RbOH (No. 63), +1% biaxial strain in the (001) plane by DFT (PBE) -> average volume per atom 18.8 Å3/atom
AlTaO4 (I41/amd) by DFT (PBEsol) -> average volume per atom 10.6 Å3/atom [experimental value: AlTaO4 (C2/m): volume 11.73 Å³/atom (diffraction)]
B2 IrAl, at 5 GPa by DFT (PBE) -> average volume per atom 13.4 Å3/atom
LiCoF4 (No. 14), +2% uniaxial strain along [100] by MACE-MPA-0 (machine-learned potential) (remark: not the ground state) -> average volume per atom 11.9 Å3/atom [experimental value: unstrained LiCoF4 (P21/c): volume 10.61 Å³/atom (diffraction)]